Calculated properties

## ordered TlGaSTe0.5Se0.5 [Pm]
DFT-PBEsol results
V/N: 24.6 Å^3/atom

## Au2In2BiSb [R3m]
DFT-HSE06 results
V/N: 25.8 Å^3/atom

## titanium monoboride [I41/amd]
MACE-MPA-0 (machine-learned potential) results
V/N: 10.5 Å^3/atom
experiment: TiB (Pnma): volume 10.67 Å³/atom (diffraction)

## TiNbVW [F-43m], external pressure of 4.5 GPa
r²SCAN+D3(BJ) results
V/N: 15.3 Å^3/atom